Calculated properties

1. HfTa63N64 in Fm-3m, #225, no spin: r2SCAN volume 11 Å³/atom
2. MgPSe2S in C2/m, #12: r2SCAN+rVV10 volume 23 Å³/atom
3. GdPd3 in Pm-3m, #221: r2SCAN volume 17 Å³/atom [experimental value: volume 16.98 Å³/atom (diffraction)]
4. Ga15Sn8IrO32 in P1, #1: r2SCAN volume 15 Å³/atom
5. BiOsSb14Te24 in Cm, #8: r2SCAN+rVV10 volume 32 Å³/atom
6. stannite-type Cu2ZnGeSe4: HSE06 volume 22 Å³/atom [experimental value: volume 21.73 Å³/atom (diffraction)]
7. NiGa5 in I4/mcm: r2SCAN volume 16 Å³/atom
8. Mg7Sc16CrO32 in P-43m, #215: r2SCAN volume 12 Å³/atom